DFT results

1. ZnInGaS4 (I-4): HSE06 hybrid DFT calculated min. direct gap 3.02 eV, calculated band gap including spin-orbit coupling 2.99 eV
2. Ti4SiN2 (Cmcm): r2SCAN meta-GGA bulk modulus B$_{0}$ 206 GPa
3. tetragonal Re3TcGa2Al2Si4 (P4mm): r2SCAN meta-GGA ρ 9.87 g/cc, energy above the convex hull of competing phases -5 meV per atom, cohesive energy 5.51 eV per atom
4. SrZnO2 (Pnma): HSEsol calculated min. direct gap 3.92 eV, ρ 5.75 g/cc, energy above the convex hull of competing phases -10 meV per atom; vs experiment: SrZnO2 (Pnma): band gap 3.95 eV (nanostructure, optical absorption edge)
5. LiAlO$_{2}$ (lithium aluminate) (I4$_{1}$/amd): r2SCAN meta-GGA bulk modulus B$_{0}$ 171 GPa
6. Ta$_{4}$Si$_{3}$N$_{8}$ (P6$_{3}$/mmc): r2SCAN meta-GGA ρ 10.70 g/cc, energy above the convex hull of competing phases 455 meV per atom, cohesive energy 6.48 eV per atom
7. ZrIr (Cmcm), (131) surface: r2SCAN meta-GGA surface energy per unit area 1.81 J/m^2
8. K2CaZrTe4 (P2/m): r2SCAN+rVV10 formation energy from the elements -1.39 eV per atom
9. Ta$_{7}$Nb$_{6}$Te$_{26}$ (Ama2): r2SCAN+rVV10 volume 28.8 A^3/atom
10. Mg3CdB16 (Pm): HSE06 hybrid DFT calculated min. direct gap 0.84 eV, calculated band gap including spin-orbit coupling 0.46 eV
11. Gd2Si2O7 (C2/m), interstitial He: r2SCAN meta-GGA (remark: in a cell of 11 atoms) binding energy for single-He insertion -0.56 eV, volume occupied by a single inserted He atom 2.4 Å^3
12. YB$_{3}$O$_{6}$ (yttrium metaborate) (C2/c), (010)-oriented surface: r2SCAN+rVV10 surface energy per unit area 0.83 J/m^2
13. Ti$_{2}$VSi$_{2}$ (P4/mbm): DFT (PBEsol) magnetic moment 0.00 μ_B/atom
14. TiF4 (I41/a), (111) surface: r2SCAN+U+rVV10 surface energy per unit area 0.33 J/m^2
15. (0001) Ti$_{3}$PtAu$_{2}$BN$_{2}$ surface (P-3m1): r2SCAN meta-GGA F adsorption energy (r2SCAN) 0.76 eV
16. Cs2SiSe4 (C2/m): HSEsol magnetic moment 0.00 μ_B/atom
17. ZnMo$_{2}$O$_{4}$ (Fd-3m): r2SCAN+U elongation of the Wulff shape 1, ECS flatness 1, average surface energy of the equilibrium crystal shape 1.69 J/m^2, energy of formation of a 5 nm nanocrystal -1.723 eV per atom, sphericity of the Wulff shape 0.97
18. MgAl$_{2}$O$_{4}$ (magnesium aluminate) (R3m), N-for-O substitution (N$_{\mathrm{O}}$): r2SCAN, against HSE06's band edges position of the defect's donor level below E$_{CBM}$ 3.88 eV, acceptor level position above E$_{v}$ 2.85 eV, N defect level depth (deepest level) 2.42 eV
19. FrLi$_{3}$Al$_{8}$Sb$_{4}$Te$_{8}$ (I-4m2): G₀W₀@r2SCAN bandgap calculated with G0W0 2.42 eV
20. Mn$_{12}$Tl$_{3}$Al$_{14}$ (P4/mmm): r2SCAN meta-GGA maximum on-site magnetic moment 3.16 Bohr magnetons, saturation magnetization 0.00 T, unsigned degree of spin polarisation at E$_{F}$ 0.00 %, energy of the lowest non-ferromagnetic order relative to the ferromagnetic state -37 meV per magnetic atom
21. Cu$_{2}$Mo$_{4}$O$_{13}$ (P-1), no spin: r2SCAN meta-GGA ρ 4.51 g/cc, cohesive energy 5.35 eV per atom
22. HfN$_{2}$ (hafnium dinitride) (I4/mcm): r2SCAN meta-GGA volume 9.7 A^3/atom
23. NiAs-type magnesium selenide: r2SCAN+rVV10 volume 20.4 A^3/atom
24. AgScHfSe$_{4}$ (P4$_{1}$22): HSE06 hybrid DFT magnetic moment 0.00 μ_B/atom
25. Ag$_{2}$Hg$_{2}$SiTeSe$_{2}$S$_{2}$ (C2): r2SCAN meta-GGA calculated bandgap 0.65 eV
26. Zn$_{4}$Ti$_{3}$Ge$_{3}$O$_{16}$ (R32): r2SCAN meta-GGA magnetic moment 0.00 μ_B/atom
27. Ba5In3HfTa3O18 (P-1), neutral In vacancy: r2SCAN meta-GGA ΔM$_{tot}$ per vacancy 1 Bohr magnetons
28. CsGaTe2 (I-42d): r2SCAN+rVV10 volume 38.6 A^3/atom; vs experiment: CsGaTe2 (C2/c): volume 38.40 Å³/atom (diffraction)
29. ScIn$_{2}$GaN$_{4}$ (Pmn2$_{1}$): G0W0 with spin-orbit coupling calculated bandgap 2.68 eV
30. ScThO3 (Pnma): r2SCAN+rVV10 magnetic moment 0.19 μ_B/atom
31. (111) MgFeRh$_{2}$ surface (Fm-3m): r2SCAN meta-GGA surface energy per unit area 2.26 J/m^2
32. KNaBi$_{2}$Se$_{4}$ (P2/m): r2SCAN+rVV10 hydrogenic donor ionization energy E$_{D}$ 3.9 meV, effective donor Bohr radius a$_{D}$ 53.6 Å, total (electronic + ionic) dielectric constant ε$_{0}$ for screening of a point charge 36.3